First-principles data

With r2SCAN meta-GGA, we obtain for Ga2In2La (I4/mmm, tetragonal) a mean atoms-in-molecules (AIM) basin volume for La of 25.5 Å3, a mean atoms-in-molecules (AIM) basin volume for In of 24.2 Å3 and a mean atoms-in-molecules (AIM) basin volume for Ga of 22.4 Å3.
With r2SCAN meta-GGA, we obtain for NiPd2 (Pnma) a V/N of 14 Å^3/atom.
With r2SCAN meta-GGA, we obtain for Ca2MnIr4P3 (P-4m2) a manganese 3d occupation number per atom of 5.7, an occupied Mn 3d band center relative to the Fermi level of -2.86 eV, an iridium 5d occupation number per atom of 8.1, an occupied Ir 5d band center relative to the Fermi level of -3.45 eV, a phosphorus 3p occupation number per atom of 3.7 and an occupied P 3p band center relative to the Fermi level of -5.23 eV.
With r2SCAN meta-GGA, we obtain for Rh2SiAs (Pmn21) an unscreened intraband plasma energy of 3.62 eV, a smallest principal Drude plasma energy ħω_p of 2.42 eV, a ħω of the lowest plasmon of 20.33 eV, a total solar absorptance of an opaque surface of 53 %, a luminous transmittance T_lum for a 10 nm thin film of 22 % and a width of the photon-energy range with hyperbolic dispersion of 0.17 eV.
Calculations on Cl6InNaTl2 (I4/m, tetragonal) with r²SCAN+rVV10 yield an electron band mass of 0.78 m_e.
Calculations on GaLaO8P2 (P-3, trigonal) with HSE06 hybrid DFT yield a calculated E_gap of 7.3 eV.
Calculations on Br8Ca2MnSr (P2/m, monoclinic) with r²SCAN+U+rVV10 yield a first-neighbor distance r(Mn–Br) of 2.69 Å, a first-neighbor distance r(Ca–Br) of 2.88 Å and a first-neighbor distance r(Sr–Br) of 3.00 Å.
With r2SCAN meta-GGA, we obtain for CaO9P3 (C222_1, orthorhombic) an elastic stiffness C11 of 110 GPa, an elastic stiffness C12 of 49.0 GPa, an elastic stiffness C13 of 21.8 GPa, an elastic stiffness C22 of 102 GPa, an elastic stiffness C23 of 12.5 GPa and an elastic stiffness C33 of 95.9 GPa.
With r2SCAN meta-GGA, we obtain for AgRuSc2 (Fm-3m, cubic) a V/N of 18 Å^3/atom.
With r2SCAN meta-GGA, we obtain for AsZr (R3m, rhombohedral) a V/N of 20 Å^3/atom. In the lab, AsZr (P63/mmc) shows a volume of 20.16 Å³/atom (diffraction).
Calculations on Ge4Sn2V6Y (P6/mmm, hexagonal) with r2SCAN meta-GGA yield a tin 5p occupation number per atom of 2.7, an occupied Sn 5p band center relative to the Fermi level of -3.50 eV, a germanium 4s occupation number per atom of 1.4, an occupied Ge 4s band center relative to the Fermi level of -8.87 eV, a germanium 4p occupation number per atom of 3.0 and an occupied Ge 4p band center relative to the Fermi level of -3.00 eV.
With r2SCAN meta-GGA, we obtain for AsNb2Zr (Cmcm, orthorhombic) an elastic stiffness C44 of 90.0 GPa, an elastic stiffness C55 of 99.6 GPa and an elastic stiffness C66 of 81.9 GPa.